Simulation summary

compound, space group, case, theory, remark, calculated band gap [eV], observed
PbAs2O6, P-31m, under 10 GPa, HSE06, -, 3.64, -
AgVO3, Fd-3m, on the lattice of AgSbO3, r2SCAN, -, 0.97, -
Ge4Se3S, Pc, -, PBE0@PBE, -, 1.91, "GeS0.25Se0.75 (alloy, Pnma): band gap 1.27 eV (nanostructure, diffuse reflectance)"
Ca3Zr3Sn2C2, P-4m2, (100) in-plane biaxial strain of -0.5%, PW91, -, 0.00, -
PdPtTe2, P-3m1, at 4 GPa, revPBE, -, 0.00, -
GeBiSbTe4, -, sheet, HSE06@PBE, -, 1.24, -
In2AlP2Sb, Imm2, (001) in-plane biaxial strain of -2%, PBEsol, -, 0.31, -
Th2N2BrCl, P21/m, -3% biaxial strain in the (001) plane, r²SCAN+rVV10, -, 2.60, -
Pb2Sn4SSe5, Cm, -, HSE06@PBE, "doubtful: the step to a band edge, which was taken from another method's bands, may not hold here", 0.28, -
ordered Hg0.5Zn0.5Te, P3m1, -, HSE06, -, 0.53, -
SnSi3Ge4, P3m1, -, PBEsol, -, 0.00, -
zinc-blende BP, -, uniaxially strained by -2% along [110], PBE+D3, doubtful, 0.99, unstrained BP (F-43m): band gap 2.0 eV (298 K)